Computed values

PET-OMat-S (machine-learned potential) predicts that Cd2YSnN in P4/mmm, #123 has a volume of 21.1 Å³ per atom.
HSE06+D3 gives WSSe in P-6m2, #187 (+1.2% shear strain between [1-100] and [0001]) (remark: without LO-TO splitting) a highest zone-center phonon frequency of 448 cm⁻¹. Experiment gives WSSe (P3m1) a highest zone-centre phonon of 422 cm⁻¹ (film, 1 layer, 10 K, Raman).